Simulation summary

We ran HSE06 on LiBa2InTe3 (space group P-3m1) and found that its calculated Eg is 1.39 eV.
When BaV4O9 (barium vanadium oxide) (space group P4/n, #85) is calculated with r²SCAN+U, the calculated Eg is 2.34 eV.
We ran G0W0 with spin-orbit coupling on MgBe3Te4 (magnesium beryllium telluride) (space group P-4m2, #115) and found that its calculated Eg is 3.07 eV.
When Mn5Fe4Sb2Se5 (space group I4/mmm) is calculated with r2SCAN, the calculated Eg is 0.00 eV.
When TiSn3O8 (space group Immm) is calculated with r2SCAN, the calculated Eg is 2.47 eV.
We ran r²SCAN+rVV10 on CoSc3O6 (cobalt scandium oxide) (space group R-3, #148) and found that its calculated Eg is 2.19 eV.
When intermetallic Cu3In7 (space group Im-3m, #229) is calculated with r2SCAN, the calculated Eg is 0.00 eV.
We ran r2SCAN on intermetallic YFe3 (space group R-3m, #166) and found that its calculated Eg is 0.00 eV.
As measured, MgTi2O5 (Cmcm) has a band gap of 3.4 eV (pseudobrookite). When karrooite (MgTi2O5) (space group Cmcm, #63) is calculated with HSE06, the calculated Eg is 4.48 eV.
We ran HSE06 on HgGaAlSiAs4 (space group Pc, #7) and found that its calculated Eg is 1.44 eV.
We ran r²SCAN+U on Ba2U2O7 (barium uranium oxide) (space group Imma, #74) and found that its calculated Eg is 2.18 eV.
We ran DD-r²SCANH with spin-orbit coupling on RbTlSe (rubidium thallium selenide) (space group R3m, #160) and found that its calculated Eg is 2.28 eV.
As measured, MoSe2 (3-layer polytype, R3m) has an optical gap of 1.4 eV (nanostructure, 2 layers, 4 K, photoluminescence). We ran G0W0 with spin-orbit coupling on 3R-MoSe2 and found that its calculated Eg is 1.25 eV.
We ran r2SCAN on intermetallic Sc2RhIr (space group Fm-3m, #225) and found that its calculated Eg is 0.00 eV.
We ran HSE06 on Lu2Mg3Ti2GeO12 (space group I41/acd) and found that its calculated Eg is 5.58 eV.
When ordered K0.25Na0.75Si2 (space group P6/mmm, #191) is calculated with r2SCAN, the calculated Eg is 0.00 eV.
When ZrSnN2 (zirconium tin nitride) (space group R3m, #160) is calculated with HSE06, the calculated Eg is 1.72 eV.
When NaGaSb4 (sodium gallium antimonide) (space group Pnma, #62) is calculated with HSE06, the calculated Eg is 0.53 eV.
When Mg2CdAs2 (magnesium cadmium arsenide) (space group Fdd2, #43) (start: r²SCAN) is calculated with GW (G0W0 from r²SCAN), the calculated Eg is 1.47 eV.
When Ag10Pb3S2F4 (space group I4/mmm, #139) is calculated with r2SCAN, the calculated Eg is 0.00 eV.
We ran DD-RSH-CAM on LiAlS2 (lithium aluminum sulfide) (space group P-4m2, #115) and found that its calculated Eg is 5.30 eV.
We ran r²SCAN+U on CrB4O6N (space group P63mc, #186) and found that its calculated Eg is 3.44 eV.
When ZnSc2Mo3N6 (zinc scandium molybdenum nitride) (space group P3m1, #156) is calculated with r²SCAN+rVV10, the calculated Eg is 0.00 eV.
We ran HSE06 on BeF2 (beryllium fluoride) (space group Cmc21, #36) and found that its calculated Eg is 10.97 eV.